BLYP gives tetragonal HfVSn (No. 139) a calculated bandgap of 0.00 eV.
hybrid DFT (HSE06) gives monoclinic Zr₆ScGa₂N₃ (No. 12) a calculated bandgap of 0.00 eV.
DFT-PBEsol predicts that monoclinic MgV₂S₄ (No. 12) (fixed MgV₂Se₄ cell) has a calculated bandgap of 0.00 eV.
r2SCAN+SOC gives rhombohedral ScGaN₂ (No. 160) a calculated bandgap of 2.58 eV.
hybrid DFT (HSE06) predicts that monoclinic CsI₂ (No. 12) ((100)-plane biaxial strain: -2%) has a calculated bandgap of 2.27 eV.
HSEsol gives rhombohedral Sr₂Pd₃In (No. 166) a calculated bandgap of 0.00 eV.
DFT-PBEsol gives cubic CrS₂ (No. 205) a calculated bandgap of 0.00 eV.
GW (G0W0 from r2SCAN) predicts that Sc2YAl2N5 (R3m) has a calculated bandgap of 1.02 eV.
hybrid DFT (HSE06) predicts that orthorhombic TaW₃N₄ (No. 35) has a calculated bandgap of 0.00 eV.
In experiments on Ge2Sc (Cmcm), the band gap is 0 eV (a metal, no gap). hybrid DFT (HSE06) predicts that orthorhombic Ge₂Sc (No. 69) has a calculated bandgap of 0.00 eV.
HISS gives MgHg3SeTe3 (R3m) (-0.8% biaxial strain in the (0001) plane) a calculated bandgap of 0.49 eV.
vdW-DF-cx gives tetragonal Ba₂Zn₂BiSbF₂ (No. 99) a calculated bandgap of 0.00 eV.
rVV10 gives VReS3Te (P3m1) a calculated bandgap of 0.00 eV.
hybrid DFT (HSE06) predicts that orthorhombic Mg₄ZnO₅ (No. 71) (pressure: 6 GPa) has a calculated bandgap of 5.42 eV.
hybrid DFT (HSE06) predicts that HfZrZnN (C2/m) has a calculated bandgap of 0.00 eV.
r2SCAN+D3(BJ) predicts that OsOI2 (Immm) has a calculated bandgap of 0.00 eV.
DFT (r2SCAN) predicts that tetragonal AuCd₄ (No. 139) has a calculated bandgap of 0.00 eV.
hybrid DFT (HSE06) predicts that rhombohedral Ga₂Al₅P₄Sb₃ (No. 160) ((112̄0)-plane biaxial strain: +3%) has a calculated bandgap of 0.21 eV.
r2SCAN+D3(BJ) gives TaSe2H (Cm) a calculated bandgap of 1.87 eV.
HISS gives Be2Zn3CdTe6 (P1) a calculated bandgap of 3.05 eV.
DD-r2SCANH predicts that CaOBr (C2/m) has a calculated bandgap of 6.32 eV.
optB88-vdW gives MgAu2F8 (C2/m) a calculated bandgap of 1.66 eV.
SCAN predicts that orthorhombic Y₂Ir₂In (No. 71) has a calculated bandgap of 0.00 eV.
HISS predicts that orthorhombic In₅As₄Sb (No. 44) has a calculated bandgap of 0.54 eV.
As measured, unstrained CdSiP2 (I-42d) has a band gap of 2.2 eV. hybrid DFT (HSE06) predicts that chalcopyrite CdSiP₂ (+0.5% [100] uniaxial strain) has a calculated bandgap of 2.00 eV.
DFT (r2SCAN) gives tetragonal Li₂PdH₄ (No. 139) a calculated bandgap of 1.61 eV.
SCAN predicts that Sn3C5 (P-43m) has a calculated bandgap of 0.00 eV.
hybrid DFT (HSE06) predicts that rhombohedral MgCdO₂ (No. 160) has a calculated bandgap of 2.18 eV.
hybrid DFT (HSE06) predicts that rhombohedral NaLuO₂ (No. 160) has a calculated bandgap of 5.14 eV.
WC predicts that SrMg2PtZn (I4mm) has a calculated bandgap of 0.00 eV.
hybrid DFT (HSE06) predicts that monoclinic Ag₂VPO₆ (No. 12) ((010)-plane biaxial strain: +2%) has a calculated bandgap of 3.40 eV.
hybrid DFT (HSE06) predicts that tetragonal Ni₄SeO₃ (No. 121) (remark: doubtful) has a calculated bandgap of 1.93 eV.